| formula | space group | case | method | result | experimental value |
|---|---|---|---|---|---|
| GaMnV | #107 | uniaxial strain ε = -0.75% along [001] | DFT (LDA) | average DOS within approximately ±0.2 eV of the Fermi level 1.028 states/eV per atom; Fermi velocity averaged over the Fermi surface 2.134 10⁵ m/s; strain energy 0.526 meV atom⁻¹; applied uniaxial stress (σ > 0 for tension) -1.593 GPa | - |
| delafossite CoO2Pd | #166 | uniaxial strain ε = +1.5% along [0001] | HSE12s | calculated VBM–CBM gap 0.00 eV | unstrained CoO2Pd (delafossite, R-3m): band gap = 0 eV (metallic, no gap) |
| TiTa2Sb | P42/mmc | - | PBEsol+DMFT | largest long-lived d-shell local moment in the paramagnetic state 0.232 μB; maximum equal-time d-shell moment 1.650 μB; quasiparticle mass enhancement 1/Z 1.096 | - |
| Fr2LuAgI6 | Fm-3m | - | r2SCAN+SOC | mean atomic volume 43.6 Å³ per atom | - |
| Ga4Mn | #229 | - | DFT-HSE06 | calculated VBM–CBM gap 0.00 eV | band gap = 0 eV (a metal, no gap) |
| AsO4Sc | #88 | - | DFT-PBEsol | ΔE_f -2.34 eV/atom | - |
| O8PdSrV2 | #147 | - | DFT-r2SCAN | ε_s 17.0 | - |
| BeCd4MgSe5Te | #8 | - | DD-r2SCANH+SOC | calculated VBM–CBM gap 2.12 eV | - |